First-principles data

Crystal & Space group & System & Theory & Remark & Result & lab value \\
\hline
Ga4P2AsSb & Amm2 & -3% uniaxial strain along [100] & DFT-PBE & - & volume 23 Å3/atom & - \\
GeSi & Imm2 & - & SevenNet-l3i5 (machine-learned potential) & - & volume 22 Å3/atom & - \\
Cs$_2$F$_6$TlW & Fm$\bar{3}$m & - & DFT-PBEsol & - & ΔH$_f$ -2.1 eV/atom & - \\
MoPtSe$_3$Te & P3m1 & - & optB88-vdW & - & volume 23 Å3/atom & - \\
CoLaO$_2$Se & Pmm2 & - & DFT-PBEsol & - & K$_0$ 112 GPa & - \\
antifluorite Li$_2$S & Fm$\bar{3}$m & - & DFT-PBE & - & lowest q = 0 optical phonon frequency ν$_{opt}$ (minus sign if imaginary) 321.2 cm^-1; mean electronic dielectric constant ε$_∞$ 3.887 & - \\
In2Ga2SbBi3 & Pm & -2.4% biaxial strain in the (001) plane & DFT-PBEsol & - & volume 27 Å3/atom & - \\
MoReS$_6$W & - & sheet, +1.2% uniaxial strain in its plane, at right angles to a shortest lattice vector & DFT-PBEsol & - & calculated VBM–CBM gap 0.0 eV & - \\
MnGaSe$_{2}$I & P2/m & - & DFT-r2SCAN & - & a 4.633 angstrom; lattice constant b 3.731 angstrom; c-axis lattice parameter 8.036 angstrom; density 4.981 g/cm^3; mean NN distance 2.610 angstrom; β (conventional cell) 100.5 degrees & - \\
Cr$_3$S$_4$ & - & sheet & WC & - & magnetization M 1.3 μB per atom & - \\
Pb2CO3Br2 & P4/mbm & at 5 GPa & DFT-PBEsol & - & hole eff. mass (directional harmonic avg.) 0.690 m0 & - \\
O$_6$SnSr$_2$Ti & Fm$\bar{3}$m & +2% biaxial strain in the (001) plane, other dimensions held & DFT-PBEsol & doubtful & average electron effective mass 2.97 m0 & - \\
O$_2$Si & Fddd & - & BLYP & - & average electron effective mass 0.66 m0 & O2Si (amorphous): electron mass = 0.5 m_e (film, tunnelling effective mass, thermally grown thin oxide, Fowler-Nordheim tunnelling) \\
O$_6$Pb$_2$SnTi & Fm$\bar{3}$m & -0.75% biaxial strain in the (001) plane & DFT-PBE & - & hole eff. mass (directional harmonic avg.) 0.483 m0 & - \\
cubic SrTiO3 & Pm-3m & -1.2% biaxial strain in the (110) plane & MACE-MPA-0+D3(BJ) (machine-learned potential) & - & E$_{strain}$ 4.079 meV per atom; mean in-plane normal stress in the tension-positive convention -4.611 GPa & - \\
SeZn & P6$_3$mc & - & PET-MAD-S 1.6+D3(BJ) (machine-learned potential) & - & volume 22 Å3/atom & SeZn (F-43m): volume = 22.76 Å³/atom (diffraction) \\